rutile-type CaBr2
functional: AM05
volume: 34 Å^3/atom
experiment: CaBr2 (Pnnm): volume = 32.74 Å³/atom (diffraction)

Hf4TiC5 [Immm], -0.8% biaxial strain in the (100) plane
functional: DFT-r2SCAN
longest Hf–X distance (X = first-shell neighbor): 2.313 Å
strain perpendicular to the (100) plane: 0.370 %

Ga7AlP6Sb2 [Pm], -2% biaxial strain in the (001) plane
functional: WC
remark: doubtful: the gap is so narrow that the bands may be crossed or inverted
computed smallest valence-to-conduction band gap at the same k-point: 0.050 eV

monoclinic ordered YSc0.5In0.5N2 [P2/m], (001) in-plane biaxial strain of -0.8%
functional: DFT-PBEsol
remark: without LO-TO splitting
highest-frequency Γ mode without LO–TO splitting: 581 cm⁻¹

trigonal TiMo4Cr3N8 [P3m1], (0001) in-plane biaxial strain of -3%
functional: MACE-MPA-0 (machine-learned potential)
total energy per atom referenced to zero strain: 37.88 meV/atom
avg. in-plane stress (+ = tension): -22.65 GPa

beta-Ag2Te [P21/c]
functional: SevenNet-0 (machine-learned potential)
incompressibility: 49 GPa
experiment: bulk modulus = 66.48 GPa (monoclinic beta-Ag2Te, powder, 300 K, high-pressure XRD)

orthorhombic Pb2FeNbO6 [Pmm2], ferromagnetic (100) planes stacked antiferromagnetically
functional: DFT-PBEsol
density: 8.361 g cm⁻³
average nearest-neighbor distance: 2.003 Å
experiment: PbNb0.5Fe0.5O3 (alloy, rhombohedral perovskite, R3m): density = 8.47 g/cm³ (ceramic, 298 K, X-ray density, X-ray diffraction)

trigonal ordered ZnSe0.25Te0.75 [P3m1]
functional: RPBE
volume: 30 Å^3/atom

wurtzite GaSb [P63mc], at 2 GPa
functional: DFT-PBEsol
relative enthalpy ΔH vs. the R-3m polymorph: -204.6 meV/atom

hexagonal ordered W0.5Mo0.5S2 [P-6m2], (0001) in-plane biaxial strain of +1%
functional: GW (G0W0@LDA)
computed energy gap: 1.3 eV
experiment: unstrained W0.5Mo0.5S2 (alloy, P63/mmc): band gap = 1.4 eV (photoluminescence at ambient conditions)

rhombohedral ordered Sn0.2Ge0.8S0.4Se0.6 [R3m], (10-10) in-plane biaxial strain of +2%
functional: DFT (LDA)
strain perpendicular to the (10-10) plane: -1.413 %

zinc-blende AlP [F-43m], -3% uniaxial strain along [110]
functional: HSEsol
computed smallest valence-to-conduction band gap at the same k-point: 3.970 eV
experiment: unstrained AlP (zincblende, F-43m): smallest direct gap = 3.63 eV (4 K, optical)

orthorhombic Cr3SiO8 [Pmmm], +2.4% strain along the [001] axis, no transverse cell relaxation
functional: DFT-PBEsol
computed energy gap: 0.0 eV

orthorhombic TiVW2N2 [C222_1]
functional: DFT-PBE
formation energy: -0.6 eV atom⁻¹

InBNAs [R3m]
functional: DFT (LDA)
lowest zone-centre optic mode frequency (negative when imaginary): 106.6 cm⁻¹

WN [P63mc]
functional: DFT-PBEsol
volume: 12 Å^3/atom
experiment: WN (P-6m2): volume = 10.23 Å³/atom (diffraction)

trigonal PbZnSSe [P3m1]
functional: rev-vdW-DF2
electron effective mass m*: 0.31 m0

tetragonal ZrNiSi2 [P4/mmm]
functional: WC
DOS within ~0.2 eV of E_F: 0.472 states/eV per atom
mean Fermi velocity ⟨v_F⟩: 4.746 10⁵ m/s

trigonal SrInAl2As [P3m1]
functional: DFT-r2SCAN
formation energy: -0.4 eV atom⁻¹

rhombohedral ZrNb3C4 [R-3m], (0001) in-plane biaxial strain of +3%
functional: DFT-PBE
computed energy gap: 0.0 eV

orthorhombic ordered Hf0.25Zr0.5Ti0.25O2 [Cmm2], (001) in-plane biaxial strain of -4.5%
functional: DFT-PBEsol
hole conductivity effective mass (directional harmonic mean): 1.995 m0
total energy per atom referenced to zero strain: 59.28 meV/atom
avg. in-plane stress (+ = tension): -17.95 GPa

hexagonal GaY5N6 [P-6m2]
functional: DFT-PBEsol
computed smallest valence-to-conduction band gap at the same k-point: 0.972 eV

monoclinic LiTiV2O6 [Cm], (100) in-plane biaxial strain of -0.8%
functional: PET-OMat-S (machine-learned potential)
volume: 11 Å^3/atom

Ni3Ir [Pmm2]
functional: SevenNet-0 (machine-learned potential)
volume: 12 Å^3/atom